| Compound | Symmetry | Case | Method | Remark | Result | expt. |
|---|---|---|---|---|---|---|
| BaCaRuO4 | I4mm | - | vdW-DF-cx | - | average DOS within approximately ±0.2 eV of the Fermi level 0.518 states/eV per atom | - |
| ordered Ga0.5Al0.5As | P1 | Cm atomic arrangement | HSE06@PBE | - | theoretical band gap 1.98 eV | - |
| ordered YSc2.5In0.5N4 | P4/mmm | - | LDA | doubtful: the gap is so narrow that the bands may be crossed or inverted | theoretical direct gap Eg,dir 0.113 eV | - |
| InAlPSb | Pmm2 | - | WC | doubtful: the gap is so narrow that the bands may be crossed or inverted | theoretical direct gap Eg,dir 0.141 eV | - |
| cubic lanthanum aluminum oxide | - | +1% (111) biaxial strain | PBEsol | doubtful | harmonic mean of the directional hole effective masses 0.901 mₑ | - |
| TiNbO4 | I-4m2 | - | PBEsol | - | mean atomic volume 12.1 Å^3/atom | - |
| ordered Mg0.4Zn0.6O | Imm2 | - | PBEsol | - | CBM effective mass 0.24 mₑ | - |
| calcium orthostannate | Pbam | [001] axis strained by -1.5%, remaining dimensions unchanged | rigid-ion Morse (force field) | - | elastic strain energy 2.405 meV/atom; applied uniaxial stress (σ > 0 for tension) -3.949 GPa | - |
| CSi3 | Pmma | - | GFN1-xTB (tight binding) | - | mean atomic volume 16.6 Å^3/atom | - |
| ReRu9 | P-6m2 | -0.5% (0001) biaxial strain | MACE-MPA-0 (machine-learned potential) | - | mean atomic volume 13.9 Å^3/atom | - |
| TiNi5 | F-43m | - | r2SCAN+rVV10 | - | average DOS within approximately ±0.2 eV of the Fermi level 0.969 states/eV per atom | - |
| BaCdBiF | P4/nmm | - | PBE | - | mean atomic volume 27.7 Å^3/atom | - |
| RbZn2BO3H2 | R32 | - | SCAN | - | mean atomic volume 13.9 Å^3/atom | - |
| Na3Sb | P63/mmc | on the lattice of Na3As | PBEsol | - | average nearest-neighbor distance ⟨dNN⟩ 2.949 Å; mean distance d_avg of the 11 nearest atoms from the Sb site 3.125 Å | - |
| Mn2PbP2 | P63/mmc | - | LDA | - | net magnetization 0.95 μ_B/atom | - |
| Cd2HgS3 | P3m1 | - | PBEsol | - | mean atomic volume 25.1 Å^3/atom | - |
| Mg3ZnO4 | Pm-3m | +2% biaxial strain in the (001) plane | PBE | without LO-TO splitting | highest optical phonon frequency at Γ 525 cm-1 | - |
| tin(II) sulfide | - | atomically thin sheet | PBE | - | average nearest-neighbor distance ⟨dNN⟩ 2.592 Å; geometric thickness (center to center of the outermost atoms) 2.845 Å; unit cell dimension a 4.081 Å; lattice constant b 4.300 Å; mean distance d_avg of the 5 nearest atoms from the S site 2.907 Å | - |
| CsCuTiN2 | P-4m2 | - | PBEsol | - | theoretical direct gap Eg,dir 1.024 eV | - |
| CsCl-type ruthenium aluminide | - | - | revPBE | - | average DOS within approximately ±0.2 eV of the Fermi level 0.799 states/eV per atom; mean Fermi speed 5.520 10⁵ m/s | - |
| Na2TaNbO6 | C2 | - | r2SCAN+rVV10 | - | enthalpy of formation -2.83 eV per atom | - |
| K4ZnSbAs | R3m | - | PBE | - | stiffness matrix element C33 34.59 GPa; stiffness matrix element C44 3.19 GPa | - |
| B1 chromium mononitride | - | - | CHGNet 0.3.0 (machine-learned potential) | not the ground state | Hill shear modulus 44.75 GPa; E_Hill 123.0 GPa; stiffness matrix element C11 264.9 GPa; stiffness matrix element C12 111.4 GPa; stiffness matrix element C44 30.70 GPa; Hill-averaged Poisson ratio 0.374 | Young's modulus 400 GPa (298 K); CrN (Fm-3m): C11 540 GPa (film, X-ray diffraction strain analysis of a polycrystalline coating), Poisson's ratio 0.22 (film) |
| ordered Ge0.25Si0.75O2 | Cmmm | - | SevenNet-0+D3(BJ) (machine-learned potential) | - | mean atomic volume 8.3 Å^3/atom | - |
| LuAg2GaO4 | C2/m | - | PBE | - | crystal density 7.688 g cm⁻³; average nearest-neighbor distance ⟨dNN⟩ 2.077 Å; unit cell dimension a 12.63 Å; lattice constant b 3.249 Å; c lattice constant 5.577 Å; β angle of the conventional unit cell 98.13 ° | - |
| Co6Ge2Si | P-6 | - | PBEsol | - | average DOS within approximately ±0.2 eV of the Fermi level 1.332 states/eV per atom; spin polarisation in the vicinity of the Fermi level -64.68 %; highest spin magnetic moment among all atomic sites 0.999 Bohr magnetons | - |
| Ge3Si2C | P3m1 | -1% (11-20) biaxial strain | PBEsol | - | unit cell dimension a 3.693 Å; c lattice constant 9.055 Å; crystal density 4.405 g cm⁻³; average nearest-neighbor distance ⟨dNN⟩ 2.152 Å; minimum first-shell distance around Si 1.883 Å; longest Si bond length in the first coordination shell 2.386 Å | - |
| YSc2Ga3N6 | P3m1 | - | PBEsol | - | harmonic mean of the directional hole effective masses 0.624 mₑ | - |
| γ-InSe | R3m | - | PET-OMat-S+D3(BJ) (machine-learned potential) | - | frequency of the lowest Γ-point optical mode (negative values denote imaginary frequencies) 38.65 cm-1 | - |
| ordered Li3OCl0.5Br0.5 | P4/mmm | ε_[001] = +2.4%, uniaxial | PBEsol+D3(BJ) | - | frequency of the lowest Γ-point optical mode (negative values denote imaginary frequencies) 124.1 cm-1 | - |
| VAsF | Cmmm | - | HSE06 | not the ground state | net magnetization 0.77 μ_B/atom | - |
| HfPbSi4N8 | Pm | on the lattice of HfGeSi4N8 | PBE | - | theoretical band gap 1.30 eV | - |